Simulation summary

We ran DFT-PBE on InGaAs2 (space group P3m1) (-0.5% biaxial strain in the (0001) plane) and found that its energy relative to the unstrained cell is 0.524 meV/atom and its mean in-plane stress, positive in tension is -0.606 GPa.
We ran DFT-PBE on Ge<sub>3</sub>Si<sub>3</sub>N<sub>8</sub> (space group Pm, monoclinic) (sheared by +1.5% between the [100] and [010] axes) and found that its mean electron effective mass is 0.40 m_e.
As measured, unstrained Ta2O5 (Pmmm) has a volume of 12.73 Å³/atom (diffraction). When the tantalum oxide Ta<sub>2</sub>O<sub>5</sub> (space group Pmm2, orthorhombic) (+1.6% (001) biaxial strain) is calculated with SevenNet-l3i5 (machine-learned potential) (remark: doubtful), the volume is 13.1 Å³/atom.
We ran MS2 on the magnesium cadmium zinc sulfide Mg<sub>3</sub>CdZn<sub>2</sub>S<sub>6</sub> (space group P3m1, trigonal) (at the lattice parameters of Mg<sub>3</sub>CdZn<sub>2</sub>Se<sub>6</sub>) and found that its hole mass (harmonic mean over directions) is 0.671 m_e.
When Ni<sub>5</sub>Zn<sub>4</sub>Ga intermetallic (space group P4/m, tetragonal) (uniaxially strained by -1.2% along [001]) is calculated with DFT (LDA), the density of states within about 0.2 eV of the Fermi level is 0.501 states/eV per atom.
When AsNbO<sub>4</sub> (space group Pmn2<sub>1</sub>, orthorhombic) (uniaxially strained by +2.4% along [001]) is calculated with MACE-MPA-0+D3(BJ) (machine-learned potential), the energy relative to the unstrained cell is 0.612 meV/atom and the uniaxial stress, positive in tension is 0.488 GPa.
When the sodium magnesium arsenide NaMgAs (space group P4/nmm, tetragonal) is calculated with DFT-PBEsol, the lowest optical phonon at the zone centre (negative if imaginary) is 89.51 cm⁻¹.
We ran MACE-MPA-0 (machine-learned potential) on TiSiC<sub>2</sub> (space group P6<sub>3</sub>mc, hexagonal) and found that its volume is 11.6 Å³/atom.